r2SCAN-L predicts that ordered NaAl₀.₅Ga₀.₅Se₂ (#121) has a volume per atom of 22.9 A^3/atom.
DFT (PBEsol) gives NaLi₅O₆ (#8) an electron band mass of 1.29 mₑ.
HSE06 hybrid DFT gives Mg₃Cu₂In (#123) (remark: doubtful: it includes the strain energy of another functional's geometry) a ΔH_f of -0.10 eV/atom.
HSE06 hybrid DFT gives VMnAl₂ (#216) a volume per atom of 12.5 A^3/atom.
DFT-LDA predicts that Ru4NiPdAl4 (Amm2) (-1.5% uniaxial strain along [001]) has a density of states within about 0.2 eV of the Fermi energy of 1.079 states/eV per atom.
DFT (PBEsol) predicts that La₂Zr₂O₇ (#12) (remark: without LO-TO splitting) has a highest Γ-point phonon frequency of 769 cm⁻¹.
PET-MAD-S 1.6 (machine-learned potential) predicts that Fr2RbH3 (I4/mmm) has a volume per atom of 31.7 A^3/atom.
GLLB-SC gives Bi₄Sb₂S₃ (#164) ((0001)-plane biaxial strain: +2.25%, cell clamped out of plane) (remark: doubtful: the k-points may have missed a band edge, or a crossing of bands) a theoretical direct band gap of 1.175 eV.
DFT (PBEsol) predicts that Pb₂SbBr (#166) has a volume per atom of 32.3 A^3/atom.
HSE06 hybrid DFT gives InAl4GaN6 (Cm) a theoretical band gap of 4.08 eV.
rVV10 predicts that CdGa₂SnO₆ (#164) has a C44 of 44.77 GPa and a ν (Hill average) of 0.310.
DFT (PBEsol) predicts that AlVCl6 (R-3) has a volume per atom of 20.2 A^3/atom.
r2SCAN meta-GGA gives chalcopyrite-type CuPN₂ (+2.25% uniaxial deformation along [110]) (remark: without LO-TO splitting) a highest Γ-point phonon frequency of 1025 cm⁻¹.
WC predicts that AuCu₂PSe₄ (#121) has a ΔH_f of -0.07 eV/atom.
DFT (PBEsol) predicts that CaZrBi2 (R-3m) has a C13 of 44.15 GPa, a C33 of 77.12 GPa, a C44 of 43.40 GPa, a ν (Hill average) of 0.291, a longitudinal wave velocity of the polycrystalline aggregate of 3.355 km/s and a polycrystalline shear wave velocity of 1.821 km/s.
r2SCAN meta-GGA gives ordered Mg₀.₅Zn₀.₅O (#129) (-2% isotropic strain within the (001) plane) a volume per atom of 9.3 A^3/atom.
DFT-LDA predicts that Zr₂P₂O (#12) (-2% isotropic strain within the (100) plane) (remark: doubtful: the result may owe much to the strain of another method's geometry) has a density of states within about 0.2 eV of the Fermi energy of 0.177 states/eV per atom.
r2SCAN meta-GGA gives YClBr₂ (#12) (+2.25% isotropic strain within the (001) plane) a theoretical band gap of 4.63 eV.
r2SCAN meta-GGA gives YAg₂Si₂ (#139) a resistivity ρ at 300 K of 11.7 μΩ·cm.
r2SCAN meta-GGA gives ordered Ta₁.₅Nb₀.₅Cr (#123) (remark: without LO-TO splitting) a highest Γ-point phonon frequency of 277 cm⁻¹.
N12-SX gives CaPdCuGa (#160) a theoretical band gap of 0.00 eV.
r2SCAN meta-GGA predicts that YAgAu2 (I4/mmm) has a density of states within about 0.2 eV of the Fermi energy of 0.475 states/eV per atom, a ⟨v_F⟩ of 7.604 10⁵ m/s, a Drude ħω_p (rms average over x, y and z) of 6.394 eV, an intraband plasma energy for polarisation parallel to the basal plane of 6.388 eV, a c-axis unscreened plasma energy of 6.407 eV and a direction-averaged ρλ of 10.21 10⁻¹⁶ Ω m².
HSE06 hybrid DFT gives Y₆MoO₁₂ (#148) (-1.5% uniaxial deformation along [112̄0]) a theoretical direct band gap of 3.714 eV.
Measurements on AgAlSe2 (I-42d) find a volume of 23.83 Å³/atom (diffraction). r2SCAN meta-GGA gives AgAlSe₂ (#156) a volume per atom of 21.4 A^3/atom.
rSCAN gives Zr2Sn2PtS10 (P-3m1) (at 0.5 GPa) a theoretical band gap of 0.82 eV.
In the lab, unstrained Co (hcp, P63/mmc) shows a density of 8.85 g/cm³ (298 K). In the lab, unstrained Co (α, hcp, P63/mmc) shows a = 2.502, c = 4.061 Å (298 K). DFT (PBEsol) gives alpha-Co (#194) (-2% uniaxial deformation along [11̄00]) a lattice parameter along the a axis of 2.427 angstrom, a c-axis length of 3.978 angstrom, a volumetric mass density of 9.511 g/cm³, an average distance from each atom to its closest neighbor of 2.427 angstrom, a shortest Co–neighbor distance in the first coordination shell of 2.427 angstrom and a maximum distance from Co to its first-shell neighbors of 2.480 angstrom.
r2SCAN meta-GGA gives Ca₃Se₂Te (#164) (P = 2 GPa) (remark: without LO-TO splitting) a highest Γ-point phonon frequency of 257 cm⁻¹.
DFT-LDA gives Na₃SeO₄H (#215) a lowest zone-centre optic mode frequency (negative when imaginary) of 134.8 cm⁻¹, an average ε_∞ of 3.393, a mean long-wavelength refractive index of 1.842 and a birefringence Δn (n_e − n_o) of 0.000.
EAM (force field) gives Zr₈Co₃Ni (#89) a volume per atom of 18.1 A^3/atom.
SevenNet-l3i5 (machine-learned potential) gives In₄N₂PSb (#8) a Θ_D (elastic) of 208.0 K.
AM05 gives CaLu₂AlO (#123) (cell parameters taken from CaY₂AlO) a density of states within about 0.2 eV of the Fermi energy of 0.487 states/eV per atom.
In the lab, unstrained AgGaO2 (Pna21) shows a band gap of 2.19 eV (powder). DFT (PBEsol) gives α-AgGaO₂ (#166) (+6.75% shear deformation between [11̄00] and [112̄0]) a theoretical direct band gap of 1.729 eV.